Calculated properties

In the lab, BaTe (Fm-3m) shows a volume of 42.62 Å³/atom (diffraction). Within r2SCAN+rVV10, BaTe [P63/mmc] is found to have a V/N of 42.9 Å3/atom. Within r2SCAN + spin-orbit coupling, Ta3Co3C [Fd-3m] is found to have a net spin magnetization of 0.55 T. GaRh4Y2Ge3 [P-4m2, #115] was studied in r²SCAN, where its zz component of the Y electric-field-gradient tensor in its principal axis system equals 2.77 ×10²¹ V/m², its electric field gradient asymmetry η at the yttrium nucleus equals 0.30, its zz component of the Ga electric-field-gradient tensor in its principal axis system equals -3.35 ×10²¹ V/m², its electric field gradient asymmetry η at the gallium nucleus equals 0.00, its magnitude of e²qQ/h at the Ga site equals 13.9 MHz and its highest nuclear quadrupole resonance frequency of gallium equals 6.93 MHz. Within r²SCAN, Pu2CdMgO8 [Cmmm, #65] is found to have an enthalpy of formation of -2.49 eV/atom. Within r2SCAN+rVV10, C16H11Cl4CsO6 [P-1, #2] is found to have a hole density-of-states effective mass of 10 m₀, an effective density of states in the valence band at 300 K of 7.9e+20 per cm³ and an energy spacing of the two uppermost valence bands of 0.00 eV. InCuY2 [P4/mmm, #123] was studied in r²SCAN, where its reflectivity for light of wavelength 450 nm equals 50 %, its reflectivity for light of wavelength 550 nm equals 49 %, its reflectivity for light of wavelength 633 nm equals 51 % and its reflectivity for light of wavelength 650 nm equals 52 %. Within r²SCAN, Ni5Hf3 [Cmcm, #63] is found to have an average QTAIM charge of Hf of 1.59 e and an average QTAIM charge of Ni of -0.95 e. Within r²SCAN, Mn8Mo3Si8 [Pnma, #62] is found to have an enthalpy of formation of -0.40 eV/atom.